Simulation summary

Zn4Se3Te in P3m1 by SevenNet-l3i5 (machine-learned potential) -> C44 16.04 GPa, Poisson's ratio (Hill) 0.340, polycrystalline longitudinal sound velocity 3.846 km/s, speed of sound (shear waves, polycrystal) 1.892 km/s, elastic Debye temperature θD 215.7 K
In₄P₂AsSb in #115 by r2SCAN -> minimum optical phonon frequency ω_min at the Γ point (imaginary modes negative) 42.34 cm^-1
Ni2MnGa in Fm-3m, -1% biaxial strain in the (001) plane by PBE -> crystallographic density Dx 8.199 g/cm³, ⟨dNN⟩ 2.516 Å, shortest Ga–X distance (X in the first shell) 2.516 Å, maximum distance from Ga to its first-shell neighbors 2.516 Å, out-of-plane strain ε⊥ for the (001) orientation 2.087 % [expt.: unstrained Ni2MnGa (L21, Fm-3m): density 8.13 g/cm³ (293 K, X-ray density from cell 5.827 A, X-ray diffraction)]
SnCdS₂ in #187 by rev-vdW-DF2 (remark: doubtful: the gap is so narrow that the bands may be inverted) -> average electron effective mass 0.22 m0
CuNi₂Co in #160, +2.4% uniaxial strain along [11-20] by PBE -> cell volume per atom 11 Å3/atom
Na2Ga2S3Se in Pm by PBEsol -> DOS within ~0.2 eV of EF 0.122 states/eV per atom
ReWO₆ in #51, +1% uniaxial strain along [100] by PET-OMAD-S (machine-learned potential) -> E_strain 0.928 meV atom⁻¹, axial stress under uniaxial loading (tensile positive) 2.236 GPa
Hg₂CuZr in #216 by r2SCAN -> DOS within ~0.2 eV of EF 0.392 states/eV per atom, mean Fermi velocity ⟨vF⟩ 6.032 10⁵ m/s
TiGe in F-43m by r2SCAN -> energy relative to the P63/mmc phase 577.5 meV atom⁻¹
InGaGe in P63/mmc by r2SCAN+D3(BJ) (remark: doubtful: it relaxed to a cell whose proportions differ from the given one's by over 8%) -> DOS within ~0.2 eV of EF 0.312 states/eV per atom
tetragonal platinous sulfide, +5.4% shear strain between [110] and [001] by r2SCAN -> E_strain 4.953 meV atom⁻¹, shearing stress (τ) 1.588 GPa
AlGa₂P₃ in #186 by PBEsol+D3(BJ) -> average electron effective mass 0.32 m0
ZnScInO₄ in #160, +1.6% biaxial strain in the (11-20) plane by PET-OMat-S (machine-learned potential) -> E_strain 4.161 meV atom⁻¹, direction-averaged in-plane stress σip (positive for tension) 3.193 GPa
orthorhombic perovskite barium metatitanate by PET-OMAD-S (machine-learned potential) -> cell volume per atom 13 Å3/atom [expt.: volume 12.85 Å³/atom (diffraction)]
NiZn₂O₃ in #164, -1% biaxial strain in the (0001) plane by r2SCAN+rVV10 -> cell volume per atom 9 Å3/atom
Ge4SSe3 in Pm, +1% uniaxial strain along [001] by rev-vdW-DF2 -> E_strain 0.270 meV atom⁻¹, axial stress under uniaxial loading (tensile positive) 0.473 GPa
Sn₃Cu₂AuNi₆ in #71 by MACE-MPA-0 (machine-learned potential) -> modulus of rigidity (Hill average) 32.32 GPa, aggregate Young's modulus Y (VRH) 90.50 GPa, Poisson's ratio (Hill) 0.400, polycrystalline longitudinal sound velocity 4.340 km/s, speed of sound (shear waves, polycrystal) 1.770 km/s, elastic Debye temperature θD 248.4 K
HfTi2N3 in P-3m1 by PBEsol -> cell volume per atom 10 Å3/atom
PdCo in #221 by r2SCAN (remark: doubtful: it includes the strain energy of another functional's geometry) -> energy relative to the P3m1 phase 12.72 meV atom⁻¹
TaW3S8 in Pmm2, at 4 GPa by PBE+D3(BJ) -> cell volume per atom 17 Å3/atom
SnTi₂Ba₃O₉ in #123, at 12 GPa by optB88-vdW (remark: doubtful) -> orientationally averaged effective hole mass (harmonic average) 1.160 m0
SnFe₃Si in #160 by PBE -> cell length a 5.126 Å, c lattice constant 18.98 Å, crystallographic density Dx 7.252 g/cm³, ⟨dNN⟩ 2.477 Å, shortest Si–X distance (X in the first shell) 2.456 Å, maximum distance from Si to its first-shell neighbors 2.570 Å
CoBaF₄ in #36, -0.5% biaxial strain in the (001) plane by LDA -> computed electronic band gap 0.0 eV
LiBiTi2O6 in R3, +3% biaxial strain in the (0001) plane by GLLB-SC -> average electron effective mass 0.97 m0